First-principles data

Compound; Symmetry; System; Theory; Result; experiment
SrCa3Se2S2; I4/mmm; -; r2SCAN+rVV10; calculated energy band gap 2.62 eV; -
Mg₃Sc₂Hf₃O₃N₅; P4/mmm, no. 123; -; r2SCAN; total magnetic moment per atom 0.00 μB per atom; -
Ba₃CaAs₂F₂; P1̄, no. 2; -; HSE06+D3; total magnetic moment per atom 0.00 μB per atom; -
SbF3; Ama2; -; optB86b-vdW; total magnetic moment per atom 0.00 μB per atom; -
Mn₂CoSn; Imm2, no. 44; -; r2SCAN; total magnetic moment per atom 0.00 μB per atom; Mn2CoSn (F-43m): saturation moment per atom 0.745 μB (polycrystal, 5 K, SQUID)
BaSr₃Ga₂Nb₂O₁₂; Ibam, no. 72; (011) surface plane; r2SCAN; E_surf 1.32 J/m²; -
Ba₉Sn₁₁O₃₀; P1, no. 1; -; r2SCAN; "crystal density 7.12 g cm⁻³; decomposition energy (negative if stable) 27 meV/atom; cohesive energy E_c 5.15 eV atom⁻¹"; -
CoGa₂Al; Cmcm, no. 63; (112) surface plane; r2SCAN; E_surf 1.32 J/m²; -
HgGaS₂Cl; Pmn2₁, no. 31; -; r2SCAN+rVV10; decomposition energy (negative if stable) 28 meV/atom; -
K₂HgSnS₄; I4̄2m, no. 121; (100) surface plane; r2SCAN+rVV10; E_surf 0.36 J/m²; -
PbO; R3̄, no. 148; (112̄0) surface plane; r2SCAN; E_surf 0.18 J/m²; -
UTaC2; Pnma; (111) surface; r2SCAN; vacuum work function 3.52 eV; -
La₃Si₆N₁₁; P4bm, no. 100; -; PBEsol, at the ground state's structure; estimated energy separation from the Ce³⁺ 5d state to the conduction band minimum 0.62 eV; -
NiCuBi₂; P3̄m1, no. 164; -; r2SCAN; "modulus of rigidity (G) 35 GPa; Young's modulus (Y) 93 GPa"; -
SrCaU₂O₈; R3̄m, no. 166; -; r2SCAN; volume 13.2 Å3/atom; -
Sn3GeO8; P2; -; r2SCAN; total magnetic moment per atom 0.00 μB per atom; -